EuRhGe3 (I4mm): theory against experiment

Lattice constant a: calculated: DFT-PBEsol 4.362 Å | measured: 4.413 Å; 4.407 Å (tetragonal BaNiSn3-type, powder XRD)
Bulk modulus: calculated: DFT-r2SCAN 96.2 GPa | measured: 73 GPa (powder, synchrotron XRD in helium)
Lattice constant c: calculated: DFT-PBEsol 9.998 Å | measured: 10.068 Å (tetragonal BaNiSn3-type, powder XRD); 10.091 Å